{"formula": "silica (SiO₂)", "case": "(010) thin film, about 9 Å thick, with S for the outermost O", "xc": "LDA", "calculated band gap [eV]": 0.91}
{"formula": "niccolite (nickel arsenide)", "case": "(101̄0) face, 9.5 Å film", "xc": "PBE", "calculated band gap [eV]": 0.00, "measured": "bulk NiAs (niccolite, P63/mmc): band gap 0 eV (metallic, no gap)"}
{"formula": "hexagonal CdH₂O₂", "case": "2D slab, 1 layer", "xc": "optB88-vdW", "calculated band gap [eV]": 2.54, "measured": "CdH2O2 (P-3m1): band gap 4.45 eV (nanostructure, 40 nm, optical absorption)"}
{"formula": "Cu₂ZrP₂ (0001) surface", "sg": "P3̄m1", "case": "6.1 Å film", "xc": "LDA (VWN)", "calculated band gap [eV]": 0.00}
{"formula": "monoclinic ZrO2", "sg": "P21/c", "xc": "HSE06", "calculated band gap [eV]": 5.27, "measured": "band gap 5.83 eV (monoclinic, direct)"}
{"formula": "MgZn2-type ZrRe₂", "xc": "revTPSS", "calculated band gap [eV]": 0.00, "measured": "band gap 0 eV (C14, a metal, no gap)"}
{"formula": "tetragonal SrHfO3", "sg": "I4/mcm", "case": "(100) surface, 8.6 Å film", "xc": "PBEsol", "remark": "doubtful", "calculated band gap [eV]": 3.65, "measured": "bulk SrHfO3 (cubic perovskite, Pm-3m): band gap 6.1 eV"}
{"formula": "tin(II) iodide (SnI₂)", "sg": "P3̄m1", "xc": "HSE06+D3(BJ)", "calculated band gap [eV]": 2.29, "measured": "SnI2 (C2/m): band gap 2.4 eV"}
{"formula": "hexagonal zinc sulfide (112̄0) surface", "case": "3.8 Å film", "xc": "HSE06@PBE", "calculated band gap [eV]": 4.31, "measured": "bulk ZnS (2H, P63mc): band gap 3.91 eV (2 K, gap at Gamma)"}
{"formula": "InAs", "sg": "Pa-3", "xc": "PBE", "calculated band gap [eV]": 0.00, "measured": "InAs (F-43m): band gap 0.35 eV (298 K)"}
{"formula": "Cd₄ZnSe₅", "sg": "Cm", "xc": "HSE06@PBE", "calculated band gap [eV]": 1.50}
{"formula": "SnGeBr₂I₂", "sg": "P2/m", "case": "2D slab, 2 layers", "xc": "r2SCAN+rVV10", "calculated band gap [eV]": 1.88}